First-principles data

## cuprite-type Ag2O, neutral silver-site vacancy, 24-site supercell
GGA-PBE results
computed largest eigenvalue gap in the neighborhood of the Fermi level: 0.203 eV
computed HOMO-LUMO energy gap ΔEHL: 0.000 eV
experiment: undoped Ag2O (Pn-3m): band gap 1.4 eV (direct, approximate)

## ZrO2 (100) (Pca2_1, No. 29), 8.0 Å thick
GGA-PBEsol results
ionization energy: 7.3 eV

## cubic BP
HSE results
computed minimum direct energy gap: 4.413 eV
experiment: BP (F-43m): smallest direct gap 4.25 eV (film, photo- and electroreflectance)

## Ni3AgCu2Sn2 (Cmmm, No. 65)
MACE-MPA-0 (machine-learned potential) results
heat of formation: -0.1 eV/atom

## ordered Sc0.8In0.2N (100) (C2/m, No. 12), 4.6 Å thick
GGA-PBE results
computed electronic band gap: 0.0 eV

## PtCuAl3 (11-20) (P3m1, No. 156), 6.3 Å thick
SevenNet-0 (machine-learned potential) results
surface energy per unit area: 1.0 J/m2

## rutile VO2 (P42/mnm), (001) surface, 7.1 Å film
PET-OMat-S (machine-learned potential) results
surface energy per unit area: 1.5 J/m2

## TiSe2, free-standing 2D crystal
r²SCAN results
vacuum work function: 5.4 eV

## Ge2PBr (Pmn21)
rev-vdW-DF2 results
electron effective mass: 0.37 m0

## Ni (001) (Fm-3m, No. 225), 8.7 Å thick
GGA-PBE results
remark: doubtful
magnetization M: 0.6 Bohr magnetons per atom

## CsRbTeSe4 (Cm, No. 8)
SevenNet-0 (machine-learned potential) results
remark: doubtful: it relaxed to a cell whose proportions differ from the given one's by over 8%
bulk modulus: 10 GPa

## ordered W0.5Mo0.5Se2 (Pmmn, No. 59), free-standing 2D crystal, 1 monolayer
HSE06@PBE results
computed minimum direct energy gap: 1.956 eV
experiment: bulk W0.5Mo0.5Se2 (alloy, P63/mmc): smallest direct gap 1.56 eV (optical absorption at room temperature)

## ScGaO3 (001) (C2/m, No. 12), 5.9 Å thick
LDA results
ionization energy: 7.0 eV

## Ni3Sn4 (001) (C2/m, No. 12), 15.0 Å thick
GGA-PBE results
vacuum work function: 4.1 eV

## ordered Hf0.5Ti0.5Si, (100)-oriented film, approximately 7 Å thick, indexed in the unit cell of the ordered structure
r2SCAN+rVV10 results
computed electronic band gap: 0.0 eV

## NbWTe4 (P-6m2, No. 187), neutral native niobium interstitial, relative to the pure elements, supercell of 24 atoms
LDA results
remark: doubtful: it includes the strain energy of another functional's geometry
energy of formation: 0.7 eV

## Al5GaTe3Se3, free-standing 2D crystal
r²SCAN results
⟨dNN⟩: 2.506 Å
thickness between the outermost atoms: 5.203 Å
cell length a: 6.791 Å
unit-cell parameter b: 11.78 Å
avg. distance from Al to its 4 NNs: 2.563 Å

## Al4P2AsSb (R3m, No. 160), tellurium dopant on an antimony site, 1/4 substitution
r²SCAN results
cell length a: 4.022 Å
cell length c: 39.51 Å
⟨dNN⟩ (dopant site, 4-fold coordination): 2.682 Å
relative change in volume per atom: -0.486 %

## Ba2CaPbTi4O12 (I4mm, No. 107)
GGA-PBEsol results
remark: doubtful
electron effective mass: 0.63 m0

## Fe7NiB4 (Amm2)
GGA-PBE results
magnetization M: 1.1 Bohr magnetons per atom

## Rb4B4Se9S3 (P1, No. 1)
PET-MAD-S 1.6+D3(BJ) (machine-learned potential) results
G_VRH: 9.18 GPa
aggregate Young's modulus Y (VRH): 24.03 GPa
frequency of the highest optical mode at Γ in the computed cell: 696.2 cm^-1
RbBSe3–RbBS3 mixing energy (P21/c endmembers as reference): 0.890 meV per atom
Voigt-Reuss-Hill Poisson ratio ν_VRH: 0.308
longitudinal sound velocity vl (polycrystalline): 2.906 km/s

## gahnite (ZnAl2O4)
rigid-ion Morse (force field) results
V/N: 9 Å³ per atom
experiment: volume 9.46 Å³/atom (diffraction)

## Sc3Ga2N5 (C2/m), (100) surface, 18.0 Å film
r²SCAN results
electron affinity χ: 3.3 eV

## In3P2Sb (C222), Si substituting for P (site 1 of 3), 12.5% Si
BLYP results
computed HOMO-LUMO energy gap ΔEHL: 0.000 eV

## YAl2Sc4N7 (C2/m, No. 12)
PET-OMAD-S (machine-learned potential) results
V/N: 11 Å³ per atom

## In3GaO6 (R3)
HSE06@PBE results
computed largest eigenvalue gap in the neighborhood of the Fermi level: 2.600 eV
computed HOMO-LUMO energy gap ΔEHL: 2.600 eV

## Ba2ScTaS6 (11-20) (R-3, No. 148), 14.1 Å thick
WC results
ionization energy: 5.8 eV

## ordered Sn0.2Si0.8C (R3m, No. 160)
PET-OMat-S (machine-learned potential) results
bulk modulus: 179 GPa

## HfTiGe2Si2 (C2, No. 5)
MACE-MPA-0 (machine-learned potential) results
heat of formation: -0.4 eV/atom

## TiCoSi (010) (Pnma, No. 62), 3.7 Å thick
GGA-PBE results
remark: doubtful: it includes the strain energy of another functional's geometry
surface energy per unit area: 2.3 J/m2

## In2GaAs3 (P3m1), (11-20) surface, 6.3 Å film
GGA-PBEsol results
surface energy per unit area: 0.6 J/m2

## Zn3CdTe2Se2 (Cmm2, No. 35)
Stillinger-Weber (force field) results
G_VRH: 28.59 GPa
aggregate Young's modulus Y (VRH): 74.64 GPa
frequency of the highest optical mode at Γ in the computed cell: 306.7 cm^-1
Zn3CdTe4–Zn3CdSe4 mixing energy (P-43m endmembers as reference): 17.78 meV per atom
Voigt-Reuss-Hill Poisson ratio ν_VRH: 0.305
longitudinal sound velocity vl (polycrystalline): 4.274 km/s